At the DFT-PBE level, Ta2NbCrP4 (Pmn2_1) ((2+2) SL) shows a volume of 15.2 Å³/atom.
According to DFT (LDA), Tl2TeCl6 (Fm-3m) (remark: doubtful) has a directionally averaged hole effective mass (harmonic mean) of 5.822 m_0.
According to DFT-PBE, cubic perovskite SrZrO3 has a formation enthalpy of -3.26 eV atom⁻¹. Experiment gives SrZrO3 (Pnma) a formation enthalpy of -1778.2 kJ/mol (298 K).
According to rev-vdW-DF2, a 2D sheet of C (parallel-stacked bilayer with C in the hollow position) (remark: doubtful) has an electron work function of 4.45 eV.
According to rev-vdW-DF2, a 2D sheet of GeSb2Te4 (bilayer, 180° twist, Te on top of Te) (remark: doubtful) has an electron work function of 4.39 eV.
At the PET-OMat-S (machine-learned potential) level, LaGe2 (P6/mmm) shows a volume of 24.4 Å³/atom.
According to PET-OMat-S (machine-learned potential), Nb3CN2 (P-6m2) has a C44 of 163.2 GPa, a ν_VRH of 0.242, a polycrystalline longitudinal sound velocity of 8.345 km s⁻¹, an isotropic aggregate VS of 4.869 km s⁻¹ and a Debye temperature derived from elastic moduli of 715.9 K.
At the DFT-PBEsol level, LaThZn4 (Pmmm) ((1+1) SL) shows a density of states within about 0.4 eV of the Fermi energy of 0.843 states/eV per atom.
According to PET-MAD-S 1.6 (machine-learned potential), In2Al2AsPSb2 (Pmm2) ((1+1) SL) has a volume of 28.0 Å³/atom.
At the DFT-r2SCAN level, a 2D sheet of WSe2 (parallel-stacked bilayer, Se on top of W) (remark: doubtful) shows an ionization energy of 5.23 eV.
At the rev-vdW-DF2 level, a 2D sheet of GaS (180°-twisted bilayer with S in the hollow position) shows an ionization energy of 6.11 eV.
According to DFT (LDA), Cu2TaNbO6 (R32) (2 + 2 superlattice) (remark: doubtful) has a directionally averaged hole effective mass (harmonic mean) of 2.817 m_0.
At the PET-OMat-S (machine-learned potential) level, CsRbSe (P4/mmm) ((2+2) SL) shows a formation enthalpy of -1.07 eV atom⁻¹.
At the DFT-PBEsol level, TaNbSb4 (P2/c) ((2+2) SL) shows a calculated energy gap of 0.00 eV.
According to r²SCAN+D3(BJ), a 2D sheet of WSTe (180°-twisted bilayer with S in the hollow position) (remark: doubtful: the gap is so narrow that the bands may be crossed or inverted) has a calculated direct gap Eg,dir of 0.435 eV.
At the PBE+D3(BJ) level, a 2D sheet of InGaSeTe (parallel-stacked bilayer with Se in the hollow position) shows a lattice constant a of 4.050 Å, a mean nearest-neighbour distance of 2.643 Å, a thickness d from the bottommost to the topmost atom of 13.50 Å and a vertical separation of the two layer centers of 8.309 Å.
According to PET-OMat-S (machine-learned potential), MoNiCuAl (Pmmm) has a formation enthalpy of -0.05 eV atom⁻¹.
According to RPBE+D3(BJ), a 2D sheet of InTe (bilayer, 180° twist, Te on top of Te) has an electron affinity χ of 3.84 eV.
According to PW91, kesterite Cu2ZnSnSe4 has a volume of 24.1 Å³/atom. Experimentally, Cu2ZnSnSe4 (I-42m) has a volume of 22.93 Å³/atom (diffraction).
According to LDA (VWN), MnSTe (P2/m) has a density of states within about 0.4 eV of the Fermi energy of 0.577 states/eV per atom, a DOS spin polarization near EF of -24.53 % and a maximum site-projected spin moment of 2.678 Bohr magnetons.
According to PBE+D3(BJ), a sheet of BiSbTe3 has a formation enthalpy of -0.08 eV atom⁻¹.
At the DFT-PBEsol level, TaNbCN (P3m1) (2 + 2 superlattice) shows a density of states within about 0.4 eV of the Fermi energy of 0.364 states/eV per atom.
At the PET-OMat-S+D3(BJ) (machine-learned potential) level, WMoSe2S2 (P3m1) ((2+2) SL) shows a formation enthalpy of -0.79 eV atom⁻¹.
According to HSE06@PBE, a 2D sheet of MoTe2 (parallel bilayer, Te-on-Te stacking) has a calculated direct gap Eg,dir of 1.495 eV.